* ZrHf₂S₄Se₂ (space group Cm, #8): rev-vdW-DF2 average volume per atom 23 Å³ per atom
* SrCaAg2 (space group Fm-3m): LDA average volume per atom 25 Å³ per atom
* HfTiCAs (space group P6₃mc, #186): HSE12+SOC average volume per atom 14 Å³ per atom
* PdNb₂ (space group Fmmm, #69), (100)-plane biaxial strain: -1%: PET-MAD-S 1.6 (machine-learned potential) average volume per atom 17 Å³ per atom
* In2Al2AsSb3 (space group P3m1): optB88-vdW average volume per atom 32 Å³ per atom
* half-Heusler AgMgSb: PBEsol average volume per atom 23 Å³ per atom [experiment: AgMgSb (I-4c2): volume = 22.27 Å³/atom (diffraction)]
* Mg₂Ti₃ (space group R-3m, #166), (0001)-plane biaxial strain: -2.4%: r2SCAN+D3(BJ) average volume per atom 18 Å³ per atom
* Fr₂AsOCl₄F (space group I4mm, #107), uniaxial strain ε = -1.6% along [001]: HSEsol average volume per atom 28 Å³ per atom
* Al₂InAs₃ (space group I-4m2, #119): TPSS average volume per atom 25 Å³ per atom
* delafossite CuYO₂ (space group R-3m, #166), (11-20)-plane biaxial strain: +1%: PBEsol average volume per atom 15 Å³ per atom
* ScBiO3 (space group Cc): PET-OMAD-S (machine-learned potential) average volume per atom 13 Å³ per atom [experiment: ScBiO3 (C2): volume = 13.73 Å³/atom (diffraction)]
* InPd₅ (space group P4/mmm, #123): PBEsol average volume per atom 15 Å³ per atom
* ZrHf2SSe5 (space group P3m1), at 1.5 GPa: r2SCAN+rVV10 average volume per atom 24 Å³ per atom
* PtNi2Ga (space group P4/mmm): mBEEF average volume per atom 12 Å³ per atom
* Cd₅Sr (space group P6/mmm, #191): PET-OMAD-S (machine-learned potential) average volume per atom 25 Å³ per atom
* MoWGe4 (space group Cmmm), at 3 GPa: HSE06 average volume per atom 15 Å³ per atom
* LaSb₂B₂N (space group I4/mmm, #139): PBEsol average volume per atom 18 Å³ per atom
* Al₂Sr₃As₃P (space group C2, #5): r²SCAN average volume per atom 26 Å³ per atom
* orthorhombic PtGe, (001)-plane biaxial strain: +1.5%: PBEsol average volume per atom 16 Å³ per atom [experiment: unstrained PtGe (Pnma): volume = 16.14 Å³/atom (diffraction)]
* ScSrBa₂ (space group Pmmm, #47): PET-MAD-S 1.6 (machine-learned potential) average volume per atom 47 Å³ per atom
* Pt₅PdCo₂ (space group I4/mmm, #139), uniaxial strain ε = +2.4% along [001]: HISS average volume per atom 15 Å³ per atom
* ordered MgTe₀.₅Se₀.₅ (space group P4/nmm, #129), SL with (m, n) = (4, 4): PBEsol average volume per atom 23 Å³ per atom
* Sn₃Mg₂S₃Se₂ (space group R-3m, #166): PET-MAD-S 1.6 (machine-learned potential) average volume per atom 23 Å³ per atom
* CsCl-type CsI: LDA average volume per atom 43 Å³ per atom [experiment: volume = 47.62 Å³/atom (diffraction)]
* Ca6PtAg (space group Amm2), +0.75% uniaxial strain along [010]: PBEsol average volume per atom 31 Å³ per atom
* GaInAuCa (space group C2/m, #12), at p = 3 GPa: PET-OMat-S (machine-learned potential) average volume per atom 21 Å³ per atom
* SrH₂PbO₂BrCl (space group Cm, #8): HSE06 average volume per atom 19 Å³ per atom
* RhCr (space group P4/mmm, #123): r²SCAN average volume per atom 13 Å³ per atom
* PbSe₂ (space group Pnnm, #58): PBEsol average volume per atom 31 Å³ per atom
* VHfGe₂ (space group Imm2, #44): r2SCAN+SOC average volume per atom 18 Å³ per atom
* Nb (space group Fddd, #70), at p = 9 GPa: PBEsol average volume per atom 17 Å³ per atom [experiment: Nb (Im-3m) at ambient pressure: volume = 17.98 Å³/atom (diffraction)]
* CuZrMg (space group P4/nmm, #129): r²SCAN average volume per atom 19 Å³ per atom